DFT results

- tin germanide (SnGe) [P3m1], -2% biaxial strain in the (0001) plane: DFT-LDA E(ε) − E(0) 7.670 meV/atom, average of the two in-plane principal stresses (tension taken as positive) -2.322 GPa
- S [P3121]: DFT (PBE) density 1.566 g/cm^3, average nearest-neighbor distance 2.071 angstrom, cell parameter along the c axis 4.406 angstrom, mean bond length between the S site and its 2 nearest neighbours 2.071 angstrom [experiment: S (Fddd): density = 2.06 g/cm³ (specific gravity)]
- copper manganese bismuth telluride (CuMn$_{2}$BiTe$_{4}$) [Cm]: DFT (PBE) total magnetic moment per atom 1.25 Bohr magnetons per atom
- Ta3SbS10 [Pmm2]: SevenNet-l3i5 (machine-learned potential) (remark: doubtful: it relaxed to a cell whose proportions differ from the given one's by over 8%) lowest q = 0 optical phonon frequency ν$_{opt}$ (minus sign if imaginary) -175.1 cm-1
- NbN [I41md]: DFT (PBE) atomic volume 10.9 Å³ per atom [experiment: NbN (Fm-3m): volume = 10.50 Å³/atom (diffraction)]
- Ag$_{2}$CuAl intermetallic [P4/mmm]: rSCAN (remark: doubtful: it includes the strain energy of another functional's geometry) E$_{form}$ -0.01 eV/atom
- tungsten molybdenum oxide (W$_{3}$MoO$_{12}$) [P4mm], at 16 GPa: DFT-LDA (remark: doubtful: the gap is so narrow that the bands may be inverted) electron band mass 0.21 m_e
- scandium yttrium gallium nitride (Sc$_{3}$YGaN$_{5}$) [R3m]: r2SCAN meta-GGA E$_{form}$ -1.68 eV/atom
- Pb2SbVO6 [Pmm2], -1% uniaxial strain along [010]: DFT (PBEsol) longest O–neighbour distance in the first coordination sphere 2.107 angstrom, mean ε$_{trans}$ 0.406 %
- RuFe$_{2}$Ni intermetallic [P4/mmm]: DFT (PBE) N(E) within ~0.2 eV of E$_{F}$ 1.669 states/eV per atom, spin polarisation in the vicinity of the Fermi level -24.56 %, largest local magnetic moment (spin contribution) 2.740 μ_B
- barium tin titanium oxide (Ba$_{2}$SnTiO$_{6}$) [P4/mmm]: DFT (PBEsol) atomic volume 13.4 Å³ per atom
- lutetium yttrium oxide (LuYO$_{3}$) [P3m1], on the lattice of LaYO3: DFT (PBE) (remark: without LO-TO splitting) highest optical phonon frequency at Γ 462 cm-1